Calculated properties

triclinic CsBa20O20 (cesium barium oxide) in #1 by r²SCAN+rVV10 => formation energy -2.72 eV/atom
monoclinic Ba5La3Sb6 (barium lanthanum antimonide) in #7 by r²SCAN+rVV10 => bulk modulus 38 GPa
monoclinic BaSr3Be4F16 (barium strontium beryllium fluoride) in #6, (0 0 1) slab by r2SCAN => surface energy 0.52 J/m2
L21 Co2TaGa by r2SCAN => volume 12.9 Å³/atom [measured: volume = 12.99 Å³/atom (diffraction)]
Cs12SiTe3F10 in Im-3m by HSE06 => volume 31.7 Å³/atom
Sc2Hf3B2C4 in R-3m by r2SCAN => shear modulus 165 GPa, Young's modulus 392 GPa
MgVO2 in P2/c, neutral Mg vacancy by r2SCAN => change of the net moment by a vacancy 0.02 μB
tetragonal Li2Ba2Sr2Sc2HfO8Te2 in #139 by r2SCAN => shear modulus 59 GPa, Young's modulus 144 GPa
Ni8Ga8H in P4/mmm, no spin by r2SCAN => density 8.77 g/cm³, cohesive energy 3.92 eV/atom, states at Fermi level 0.363 per eV per atom
rhombohedral Mg2InSbO6 in #146 by HSE06 => calculated least direct gap 4.17 eV
monoclinic Li2Mo2O7 (lithium molybdenum oxide) in #15, (1 1 -1) slab by r²SCAN+U+rVV10 => surface energy 0.38 J/m2
tetragonal Hf2VSi2 (hafnium vanadium silicide) in #127 by r2SCAN => density 9.36 g/cm³, energy above competing phases 37 meV/atom, cohesive energy 6.12 eV/atom, states at Fermi level 0.44 per eV per atom
tetragonal Hg32Be7TcSe40 (mercury beryllium technetium selenide) in #81 by r²SCAN+rVV10 => density 7.69 g/cm³, energy above competing phases 65 meV/atom, cohesive energy 2.39 eV/atom, states at Fermi level 0.02 per eV per atom
orthorhombic Mg-Ni-Ir compound MgNiIr in #74 by r2SCAN => shear modulus 77 GPa, Young's modulus 202 GPa
hexagonal La6MoSb2 (lanthanum molybdenum antimonide) in #189 by r2SCAN => volume 32.1 Å³/atom
monoclinic Ba4Ta2S9 (barium tantalum sulfide) in #13 by r2SCAN => volume 27.9 Å³/atom